Simulation summary

NiAs-type PtSb in P63/mmc / SevenNet-0 (machine-learned potential) / volume per atom: 21.3 Å³/atom [experiment: volume = 20.10 Å³/atom (diffraction)]
trigonal In2AlN3 in #164, +2.4% uniaxial deformation along [11-20], cell otherwise fixed / DFT (PBEsol) / effective mass of electrons: 0.12 m0
tetragonal ordered In0.2Ga0.4Al0.4As in #119, biaxial ε∥ = +1%, (001) plane / SevenNet-l3i5 (machine-learned potential) / volume per atom: 25.2 Å³/atom
Li2TaNbO6 in R-3, +0.8% biaxial strain in the (0001) plane / DFT (PBEsol) / strain perpendicular to the (0001) plane: -0.576 %
monoclinic YTaO4 in #4 / DFT (PBE) / E_form: -3.21 eV atom⁻¹ [experiment: YTaO4 (M' monoclinic, P2/c): formation enthalpy = -2067 kJ/mol (powder, 298 K, oxide melt solution calorimetry with literature oxide enthalpies)]
monoclinic Ga4SnO8 in #12 / DFT (PBE) / effective mass of electrons: 0.24 m0
orthorhombic PbGeO4 in #65 / SevenNet-0 (machine-learned potential) / bulk modulus K: 142 GPa
cotunnite-type CaF2 / DFT (PBEsol) / E_form: -3.91 eV atom⁻¹ [experiment: CaF2 (fluorite, Fm-3m): formation enthalpy = -1219.6 kJ/mol (298.15 K)]